Calculations on CeNi2Si2 (I4/mmm) (on the lattice of CeNi2As2) with PW91 yield a density of states within about 0.2 eV of the Fermi energy of 1.585 states/eV per atom.
Calculations on PtNiGeSi (Pmn21) with r2SCAN yield a density of states within about 0.2 eV of the Fermi energy of 0.264 states/eV per atom.
Calculations on AlBSb2 (P-3m1) with LDA yield a density of states within about 0.2 eV of the Fermi energy of 0.395 states/eV per atom.
Calculations on ZrVW (Imma) (under biaxial strain of -1.2% in the (010) plane) with PBE yield a density of states within about 0.2 eV of the Fermi energy of 1.152 states/eV per atom, a strain energy per atom of 4.188 meV atom⁻¹ and an average in-plane stress (tensile positive) of -3.227 GPa.
Calculations on HfMoTe4 (P-6m2) (lattice parameters set to TiMoTe4 values) with PBE yield a density of states within about 0.2 eV of the Fermi energy of 0.316 states/eV per atom.
With PBEsol, we obtain for Pt4GeSi3 (Pm) (uniaxially strained by -1.6% along [010]) a density of states within about 0.2 eV of the Fermi energy of 0.247 states/eV per atom.
Calculations on RuPd2Ni3Si3 (Amm2) (under biaxial strain of +1.5% in the (001) plane) with revPBE yield a density of states within about 0.2 eV of the Fermi energy of 0.542 states/eV per atom, a strain energy per atom of 4.767 meV atom⁻¹ and an average in-plane stress (tensile positive) of 3.621 GPa.
Calculations on Zr2HfCN2 (I4/mmm) with PBE yield a density of states within about 0.2 eV of the Fermi energy of 0.269 states/eV per atom.
Calculations on In2GaAs2Sb (P-3m1) (-0.8% biaxial strain in the (0001) plane) with PBE yield a density of states within about 0.2 eV of the Fermi energy of 0.487 states/eV per atom, a strain energy per atom of 0.567 meV atom⁻¹ and an average in-plane stress (tensile positive) of -0.535 GPa.
With AM05, we obtain for Sb3Se2 (P-421m) a density of states within about 0.2 eV of the Fermi energy of 0.365 states/eV per atom.
With PBEsol, we obtain for MgAgInSn (F-43m) (lattice parameters set to MgAgHgSn values) a density of states within about 0.2 eV of the Fermi energy of 0.353 states/eV per atom and a mean Fermi velocity ⟨vF⟩ of 8.838 10⁵ m/s.
With r2SCAN, we obtain for NbRu2Al (P4/mmm) (+6.75% [110]/[001] shear strain) a density of states within about 0.2 eV of the Fermi energy of 0.294 states/eV per atom, a mean Fermi velocity ⟨vF⟩ of 4.206 10⁵ m/s, a strain energy per atom of 22.53 meV atom⁻¹ and a τ of 7.322 GPa.
With PBE, we obtain for HfRu2N3 (P-3m1) a density of states within about 0.2 eV of the Fermi energy of 0.674 states/eV per atom.
With PBE, we obtain for Ti3NbC4 (P-43m) (uniaxially strained by -1% along [110]) a density of states within about 0.2 eV of the Fermi energy of 0.400 states/eV per atom.
With SCAN, we obtain for ReMn5Pt2 (Amm2) (-0.8% uniaxial strain along [001]) (remark: doubtful) a density of states within about 0.2 eV of the Fermi energy of 0.457 states/eV per atom.
Calculations on NiCuAl (P3m1) with r2SCAN yield a density of states within about 0.2 eV of the Fermi energy of 0.426 states/eV per atom.
Calculations on Li2In2Sn2Sb3As (Fmm2) with r2SCAN yield a density of states within about 0.2 eV of the Fermi energy of 0.339 states/eV per atom.
As measured, Mn3Si (Fm-3m) has an ordered moment of 0.19 μB (single crystal, for Mn, single-crystal neutron diffraction). Calculations on Mn3Si (trimanganese silicide) (Fm-3m) with PBE (remark: doubtful) yield a density of states within about 0.2 eV of the Fermi energy of 0.801 states/eV per atom, a mean Fermi velocity ⟨vF⟩ of 1.886 10⁵ m/s, a spin polarization P close to the Fermi level of 85.87 % and a largest atomic spin magnetic moment of 2.390 μB.
With PBE, we obtain for LaAuCdCu (F-43m) (external pressure of 6 GPa) a density of states within about 0.2 eV of the Fermi energy of 0.846 states/eV per atom and a mean Fermi velocity ⟨vF⟩ of 4.653 10⁵ m/s.
Calculations on Heusler Ni2MnSn (Fm-3m) with WC yield a density of states within about 0.2 eV of the Fermi energy of 0.628 states/eV per atom, a mean Fermi velocity ⟨vF⟩ of 4.587 10⁵ m/s, a spin polarization P close to the Fermi level of -26.45 % and a largest atomic spin magnetic moment of 3.503 μB.
With PBEsol, we obtain for RhAuPb4 (I422) a density of states within about 0.2 eV of the Fermi energy of 0.541 states/eV per atom.
Measurements on Ni (Fm-3m) find a shear modulus of 73 GPa, a Young's modulus of 207 GPa (bulk) and a C12 of 147.3 GPa (cubic, single crystal, 298 K). With PBEsol, we obtain for fcc nickel a density of states within about 0.2 eV of the Fermi energy of 1.633 states/eV per atom, a mean Fermi velocity ⟨vF⟩ of 2.874 10⁵ m/s, a spin polarization P close to the Fermi level of -79.17 %, a Voigt–Reuss–Hill shear modulus of 104.2 GPa, a Young's modulus (Voigt–Reuss–Hill average) of 270.9 GPa and a C12 of 183.1 GPa.
As measured, Fe0.6Ni0.4 (alloy, Fm-3m) has an ordered moment of 2.44 μB (polycrystal, for Fe, 298 K, disordered, neutron scattering). Calculations on Fe3Ni2 (P4/mmm) with PBE yield a density of states within about 0.2 eV of the Fermi energy of 0.690 states/eV per atom, a spin polarization P close to the Fermi level of -39.68 % and a largest atomic spin magnetic moment of 2.638 μB.
With PBE, we obtain for hcp ruthenium (under biaxial strain of -1% in the (0001) plane) a density of states within about 0.2 eV of the Fermi energy of 0.827 states/eV per atom, a mean Fermi velocity ⟨vF⟩ of 6.405 10⁵ m/s, a strain energy per atom of 5.959 meV atom⁻¹ and an average in-plane stress (tensile positive) of -6.983 GPa.
Calculations on omega-hafnium with PBEsol yield a density of states within about 0.2 eV of the Fermi energy of 0.818 states/eV per atom.
Calculations on ZrRuPBr (Pmm2) with PBE (remark: doubtful) yield a density of states within about 0.2 eV of the Fermi energy of 0.307 states/eV per atom.
Calculations on MnP-type chromium phosphide (+1.5% biaxial (001) strain at constant perpendicular cell length) with LDA yield a density of states within about 0.2 eV of the Fermi energy of 0.833 states/eV per atom, a strain energy per atom of 8.210 meV atom⁻¹ and an average in-plane stress (tensile positive) of 7.238 GPa.
Calculations on ZnCNi3 (Pm-3m) (+3% biaxial strain in the (001) plane, other dimensions held) with PBEsol yield a density of states within about 0.2 eV of the Fermi energy of 0.835 states/eV per atom, a strain energy per atom of 27.56 meV atom⁻¹ and an average in-plane stress (tensile positive) of 13.18 GPa.
Calculations on AgCdSb3 (I4mm) with r2SCAN (remark: doubtful) yield a density of states within about 0.2 eV of the Fermi energy of 0.393 states/eV per atom.
Calculations on CoPdSi2 (P21) (under biaxial strain of -0.5% in the (001) plane) with LAK yield a density of states within about 0.2 eV of the Fermi energy of 0.411 states/eV per atom.
Calculations on ZrTiSi4 (F222) (+2.4% biaxial (001) strain at constant perpendicular cell length) with PBEsol yield a density of states within about 0.2 eV of the Fermi energy of 0.378 states/eV per atom.
As measured, CoPt (P4/mmm) has an ordered moment of 1.7 μB (for Co, on a powder). Calculations on fct CoPt with r2SCAN yield a density of states within about 0.2 eV of the Fermi energy of 0.744 states/eV per atom, a mean Fermi velocity ⟨vF⟩ of 4.589 10⁵ m/s, a spin polarization P close to the Fermi level of -60.42 % and a largest atomic spin magnetic moment of 2.168 μB.